{"formula": "PbZnSeTe", "sg": "R3m", "xc": "PBEsol", "remark": "doubtful: the cell is unstable against strain in DFT", "elastic tensor component C11 [GPa]": 46.70, "elastic tensor component C12 [GPa]": 30.59, "elastic tensor component C13 [GPa]": 28.41, "elastic tensor component C33 [GPa]": 56.65, "elastic tensor component C44 [GPa]": -14.20}
{"formula": "Zn4TeSSe2", "sg": "P3m1", "case": "-1% biaxial strain in the (0001) plane", "xc": "r2SCAN", "out-of-plane strain normal to (0001) [%]": 0.537}
{"formula": "Te", "sg": "Pm-3m, #221", "xc": "PBE", "volume per atom [A^3/atom]": 32.8, "experiment": "Te (P3121): volume = 33.94 Å³/atom (diffraction)"}
{"formula": "spinel FeCr2S4", "sg": "Fd-3m", "xc": "PET-OMat-S (machine-learned potential)", "remark": "not the ground state", "volume per atom [A^3/atom]": 17.7, "experiment": "volume = 17.85 Å³/atom (diffraction)"}